As measured, Al0.5In0.5P (alloy, F-43m) has a smallest direct gap of 2.69 eV (film, 5 K). When InAlP2 (I-42d) (on the r2SCAN structure) is calculated with LC-ωPBE, the calculated min. direct gap is 6.63 eV.
When C15 NbCo2 (Fd-3m) is calculated with vdW-DF3-opt2, the spin moment at the Nb site is 0.00 μB and the spin moment at the Co site is 0.00 μB.